1. Fe₄Ag₃Pt₂ [Imm2]: PET-OMat-S (machine-learned potential) bulk modulus 109 GPa
2. FeCoNi [Pnma]: DFT-PBEsol bulk modulus 222 GPa; vs experiment: FeCoNi (alloy, Fm-3m): bulk modulus 177 GPa (from single-crystal sound velocities)
3. ordered W₀.₀₆₂₅Mo₀.₉₃₇₅ [Pm3̄m]: hybrid DFT (HSE06) bulk modulus 295 GPa
4. LaAu₃Al₂ [P6/mmm]: hybrid DFT (HSE06) bulk modulus 107 GPa
5. TiTa [Pmmn]: DFT (r2SCAN) bulk modulus 152 GPa
6. AlB2-type TiB₂: PET-OMat-S (machine-learned potential) bulk modulus 248 GPa; vs experiment: bulk modulus 240 GPa (hexagonal, from single-crystal elastic constants)
7. NbSn2S6 [R-3]: rVV10 bulk modulus 37 GPa
8. BaGe3Te4 [Pm]: PET-OMat-S (machine-learned potential) bulk modulus 28 GPa
9. YNaGe₂S₄ [P2/m]: PET-MAD-S 1.6 (machine-learned potential) bulk modulus 63 GPa
10. Pb4SSe2Te [Cmme]: GFN1-xTB (tight binding) bulk modulus 99 GPa
11. Ta₄HfW₅ [P4/mmm]: PET-OMat-S (machine-learned potential) bulk modulus 217 GPa
12. HfPt₂Se₅Te [P3m1]: r2SCAN+rVV10 bulk modulus 39 GPa
13. Rb2MgZnF6 [Fm-3m]: PET-MAD-S 1.6 (machine-learned potential) bulk modulus 76 GPa
14. GaNbO4 [P1], P1 order with 65% unlike pairs: MACE-MPA-0 (machine-learned potential) bulk modulus 133 GPa
15. Hf₅Ir [C2/m]: PET-MAD-S 1.6 (machine-learned potential) bulk modulus 109 GPa
16. YScZnIn [P4̄3m]: DFT-PBEsol bulk modulus 71 GPa
17. Heusler TiRu₂Al: MACE-MPA-0 (machine-learned potential) bulk modulus 199 GPa
18. C13H17F2N5O2Pt [P-1]: r2SCAN+D3(BJ) bulk modulus 13 GPa
19. Sc₂TiIn [P4/mmm]: DFT-PBEsol bulk modulus 79 GPa
20. RuAsSe [P2₁]: PET-OMAD-S (machine-learned potential) bulk modulus 139 GPa
21. TiAl₇ [Fm3̄m]: hybrid DFT (HSE06) bulk modulus 98 GPa
22. CdMg₅SSe₅ [P3m1]: PET-MAD-S 1.6 (machine-learned potential) bulk modulus 49 GPa
23. BiSbO₄ [Cmmm]: PET-MAD-S 1.6 (machine-learned potential) bulk modulus 150 GPa
24. MgCo₂Pb [P4/mmm]: DFT (LDA) bulk modulus 136 GPa